- K2VNbO6 (space group Fm-3m): SevenNet-0 (machine-learned potential) cell volume per atom 12 Å³ per atom
- 4H-tin disulfide (space group P6_3mc, #186): PBE+D3(BJ) a-axis length 3.670 Å, lattice parameter c 11.64 Å, mass density 4.471 g/cm3, ⟨dNN⟩ 2.584 Å, shortest Sn–X distance (X any atom) 2.584 Å; vs experiment: a = 3.647, c = 11.811 Å (4-layer polytype); SnS2 (hexagonal, P-3m1): density = 4.51 g/cm³
- cubic CdGa2S4 (cadmium thiogallate) (space group Fd-3m, #227), in the unit cell of CdAl2S4: DFT-LDA electron effective mass 0.53 mₑ; vs experiment: unstrained CdGa2S4 (I-4): electron mass = 0.21 m_e (single crystal, along c, 10 K, analysis of measured exciton spectra)
- GaS (gallium(II) sulfide), two-dimensional crystal, uniaxially strained in-plane by +6%, normal to a shortest lattice vector: PBE0@PBE IP 7.0 eV
- C14 Mn2Zr (space group P6_3/mmc, #194), FM: GGA-PBEsol density of states within about 0.4 eV of the Fermi energy 1.298 states/eV per atom, spin polarization ratio near the Fermi energy 11.98 %, max. atomic spin moment ms 0.865 μ_B
- ScBi2FeO6 (space group R3), +2.25% biaxial strain in the (0001) plane, other dimensions held: GGA-PBEsol (remark: not the ground state) lowest Γ-point phonon frequency excluding acoustic modes (imaginary reported as negative) 70.72 cm⁻¹
- WSe2 (tungsten diselenide), two-dimensional crystal, -1% in-plane biaxial strain: HSE06@PBE conduction band minimum below the vacuum level 3.1 eV
- trigonal CoIr2Si6 (space group P-3m1, #164): MACE-MPA-0 (machine-learned potential) G_VRH 31.93 GPa, VRH-averaged elastic modulus E 90.31 GPa, single-crystal elastic constant C11 212.7 GPa, single-crystal elastic constant C12 146.6 GPa, single-crystal elastic constant C13 154.9 GPa, single-crystal elastic constant C33 253.1 GPa